Calculated properties

DFT-r2SCAN run on Li2AgIrF8 (Cmmm) finished: asymmetry parameter η of the Li EFG tensor = 0.02, asymmetry parameter η of the Ag EFG tensor = 0.26
DFT-HSE06 run on LiCa2C3H (P4/mbm), P substituting for C, 4g (0.36, 0.86, 0) finished: transition level ε(1+/1−) measured from the VBM = 0.78 eV, transition level ε(1+/1−) measured down from the CBM = 1.21 eV
r2SCAN + spin-orbit coupling run on NiPt3 (Pnma) finished: magnetocrystalline anisotropy constant = 4.30 MJ/m³, magnetic anisotropy energy (MAE) = 1.6 meV per magnetic atom, anisotropy field B_a = 28 T, magnetic hardness parameter = 5.94, theoretical limit of the magnetic energy product (BH)_max = 31 kJ/m³
DFT-r2SCAN run on NaCl2F8 (C2/c) finished: magnetic moment per atom = 0.00 μB per atom
DFT-r2SCAN run on Cs2LiMn(CN)6 (C2/m) finished: effective mass of electrons = 4.30 m_e
revTPSS run on Cs3Sb2Br9 (P-3m1) finished: V/N = 39.8 Å³/atom; vs experimental value: volume = 37.80 Å³/atom (diffraction)
r2SCAN with HSE06 band edges run on layered perovskite BaLa2In2O7, La-on-In antisite, at the chemical potential limit most favorable to the defect finished: defect formation energy at the valence band maximum (q = +2) = 1.75 eV, defect formation energy at the valence band maximum (q = +1) = 0.78 eV
DFT-r2SCAN run on Ba8PdGa2 (C2/m) finished: V_zz(Pd) = 3.54 ×10²¹ V/m², asymmetry parameter η of the Pd EFG tensor = 0.51, magnitude of e²qQ/h at the Pd site = 56.4 MHz, highest pure quadrupole resonance frequency of palladium = 16.2 MHz, V_zz(Ga) = -4.25 ×10²¹ V/m², asymmetry parameter η of the Ga EFG tensor = 0.75
r2SCAN+rVV10 run on Ba2InTiSe5 (Cmc21) finished: Néel transition temperature = 14 K, Weiss temperature θ_W = 79 K, maximum magnon velocity = 5.0 km/s
HSE06 + spin-orbit coupling run on SrCa2Te3 (P-3m1), holes finished: thermoelectric power (TEP) at 900 K with doping of 1e+21 per cubic centimetre = 65 μV/K
r2SCAN with HSE06 band edges run on AgAsTeO6 (P-31c) finished: p-type pinning level above the valence band edge = 0.44 eV, n-type doping limit (E_CBM − E_F) = 0.41 eV
DFT-r2SCAN run on InAlAs2(110) with a calcium overlayer finished: interface energy E_int = -2.48 J m-2
PBE0 run on monoclinic BiMnO3 (C2/c) finished: μ_spin(Mn) = 3.34 μ_B; vs experimental value: BiMnO3 (monoclinic perovskite, C2): ordered moment = 3.2 μB (for Mn, 20 K, neutron powder diffraction)
r2SCAN + spin-orbit coupling run on La5Co2Te (I4/mcm) finished: orbital moment μ_L of Co for spins parallel to the c axis = 0.049 μ_B, orbital moment μ_L of Co for spins parallel to the a axis = 0.040 μ_B
r2SCAN+rVV10 with HSE06 band edges run on bilayer with bismuth selenide on top of tin diselenide (remark: this method failed a lab check: barrier for holes) finished: valence-band edge of SnSe2 above that of Bi2Se3 = -0.209 eV
r2SCAN+rVV10 run on Cs2Hg2PtBr8 (C2/m) finished: magnitude of e²qQ/h at the Hg site = 437 MHz, highest pure quadrupole resonance frequency of mercury = 221 MHz
r2SCAN with HSE06 band edges run on Li3NbO4 (P2/c), Ti on Nb's site, in the growth that favours it most (remark: further charges may be stable) finished: defect formation energy at the valence band maximum (q = 0) = 1.25 eV, defect formation energy at the valence band maximum (q = -1) = 2.69 eV
G0W0 and the Wannier-Mott model, for the lowest exciton, which may be dark or indirect run on K2CuGa3Se6 (C2/c), geometry: r2SCAN-rVV10 (remark: with the binding by the Wannier–Mott model) finished: computed optical bandgap = 2.64 eV
r2SCAN with HSE06 band edges run on RbHfF5 (Cmce), Nb on Hf's site, in the growth that favours it most finished: defect formation energy at the valence band maximum (q = +1) = -5.12 eV, defect formation energy at the valence band maximum (q = 0) = 0.41 eV, defect formation energy at the valence band maximum (q = -1) = 7.74 eV
DFT-HSE06 run on 3R-MoSeS (R3m), S vacancy finished: transition level ε(1−/2−) measured from the VBM = 1.23 eV, transition level ε(1−/2−) measured down from the CBM = 0.14 eV
DFT-r2SCAN run on Na2Ti2Sb2O (I4/mmm) finished: total density of states (TDOS) at E_F = 0.05 per eV per atom, unenhanced Sommerfeld coefficient γ = 0.77 mJ/(mol K²)
DFT-r2SCAN run on Y2RuIrAl (Imm2) finished: V_zz(Ir) = -41.2 ×10²¹ V/m², asymmetry parameter η of the Ir EFG tensor = 0.45, magnitude of e²qQ/h at the Ir site = 813 MHz, highest pure quadrupole resonance frequency of iridium = 420 MHz
r2SCAN with HSE06 band edges run on wurtzite-derived Mg2PN3, O substituting for N, 8b site (0.14, 0.2, 0.55), under growth conditions most favorable to the defect finished: defect formation energy at the valence band maximum (q = +1) = -1.28 eV
DFT-r2SCAN run on BaIrAl2 (Cmcm) finished: V_zz(Ir) = 25.1 ×10²¹ V/m², asymmetry parameter η of the Ir EFG tensor = 0.04
r2SCAN + spin-orbit coupling run on Fe5B2P (I4/mcm) finished: magnetocrystalline anisotropy constant = -0.073 MJ/m³, magnetic anisotropy energy (MAE) = -0.0071 meV per magnetic atom; vs experimental value: magnetic anisotropy constant = 0.38 MJ/m³ (at room temperature, on a single crystal)
r2SCAN with HSE06 band edges run on La6MoO12 (R-3), Mo-on-La antisite, at the chemical potential limit most favorable to the defect (remark: further charges may be stable) finished: defect formation energy at the valence band maximum (q = +1) = -1.11 eV
r2SCAN+rVV10 run on rock-salt terbium arsenide (100) on cubic copper niobium selenide (100) finished: interface dipole barrier = -0.66 eV
r2SCAN+rVV10 run on CuZn(OH)3Cl (P21/m), at 300 K finished: lattice thermal conductivity along the a axis within a single 100 nm grain = 3.4 W/(m K), intragranular κ_lat along the b axis (grain size 100 nm) = 4.2 W/(m K), grain-interior phonon thermal conductivity parallel to c at 100 nm grain size = 1.2 W/(m K)
r2SCAN with HSE06 band edges run on Nb2O2(Se2O5)(SeO3)2 (Pc), Hf substituting for Nb, 2a (0.35, 0.49, 0.89), allowed μ_i giving the lowest defect ΔH_f finished: defect formation energy at the valence band maximum (q = 0) = 1.74 eV, defect formation energy at the valence band maximum (q = -1) = 2.56 eV
r2SCAN+U run on Li4CrOsO6 (C2) finished: magnitude of e²qQ/h at the Os site = 45.5 MHz, highest pure quadrupole resonance frequency of osmium = 24.6 MHz
r2SCAN + spin-orbit coupling run on La3AuSnS7 (P63), electrons finished: peak τ-scaled power factor σS²/τ at 600 K = 24 ×10¹⁰ W/(m K² s), peak τ-scaled power factor σS²/τ at 900 K = 25 ×10¹⁰ W/(m K² s)
DFT-r2SCAN run on KHg2RhF8 (P2/m) finished: magnitude of e²qQ/h at the Hg site = 137 MHz, highest pure quadrupole resonance frequency of mercury = 78.7 MHz